First-principles data

Q: What does r2SCAN give for cubic Na3Li3Al2F12 (Ia-3d)?
A: The net magnetic moment is 0.00 μB per atom.

Task: estimate the r2SCAN result for tetragonal BaMn2As2 (I4/mmm).
Answer: formation energy -0.99 eV per atom

Task: estimate the r2SCAN result for PbCN2 (Pnma).
Answer: static dielectric constant 41.6

Q: What does r²SCAN+rVV10 give for alpha-NaFeO2-type SrHfN2 (R-3m)?
A: The mean electron effective mass is 0.28 electron masses.

Task: estimate the a learned potential, at 300 K with vibrations, on a structure that the potential relaxed and DFT didn't result for TlMo3Te3 (P63/m).
Answer: volume at 300 K with vibrations by a learned potential 25.35 Å³ per atom
When TlMo3Te3 (P63/m) is measured, the volume is 25.20 Å³/atom (diffraction).

Q: What does r2SCAN give for orthorhombic Ag3PS4 (Pmn21)?
A: The calculated band gap is 1.52 eV.
As measured, it has a band gap of 2.43 eV (powder, diffuse reflectance).

Task: estimate the PBEsol, Reuss's bound at 300 K result for YbRu2Si2 (I4/mmm).
Answer: Reuss bulk modulus at 300 K by PBEsol 141.8 GPa

Task: estimate the r²SCAN+rVV10 result for antiperovskite Sr3SbN.
Answer: hole mass in the heaviest direction 0.45 mₑ, holes' distance to the next band at their edge 0.00 eV, electrons' least distance to the next band, among the states near their edge 0.00 eV, holes' least distance to the next band, among the states near their edge 0.00 eV and limited density-of-states mass of the electrons 0.50 mₑ

Q: What does Boltzmann equation in r²SCAN+rVV10 give for tetragonal K2SnTe5 (I4/mcm)?
A: The mean lattice thermal conductivity at 300 K by the Boltzmann equation in r2SCAN is 0.76 W/(m K), the lattice thermal conductivity in its worst direction at 300 K by the Boltzmann equation in r2SCAN is 0.56 W/(m K) and the ratio of the best direction's lattice thermal conductivity to the worst's at 300 K by the Boltzmann equation in r2SCAN is 2.08.

Q: What does PBEsol give for chalcopyrite CdGeP2 (I-42d)?
A: The mean width of the phonons, as a share of their frequency, at 300 K by the Boltzmann equation in PBEsol is 0.7 %, the lattice thermal conductivity in its worst direction at 300 K by the Boltzmann equation in PBEsol is 12.89 W/(m K), the ratio of the best direction's lattice thermal conductivity to the worst's at 300 K by the Boltzmann equation in PBEsol is 1.06, the lattice thermal conductivity in its best direction at 300 K by the Boltzmann equation in PBEsol is 13.66 W/(m K), the free path beyond which half of the heat is carried at 300 K by the Boltzmann equation in PBEsol is 293.8 nm and the mean lattice thermal conductivity with one isotope of each element at 300 K by the Boltzmann equation in PBEsol is 13.93 W/(m K).

Task: estimate the r²SCAN+rVV10 result for monoclinic PbSnOF2 (C2/m).
Answer: net magnetic moment 0.00 μB per atom

Q: What does r2SCAN give for tetragonal BaGa4As4O13 (I-4)?
A: The volume is 20.0 Å³ per atom.